{"formula": "AuVS2", "sg": "P63/mmc", "xc": "r²SCAN", "volume [Å³ per atom]": 17, "experiment": "volume = 16.49 Å³/atom (diffraction)"}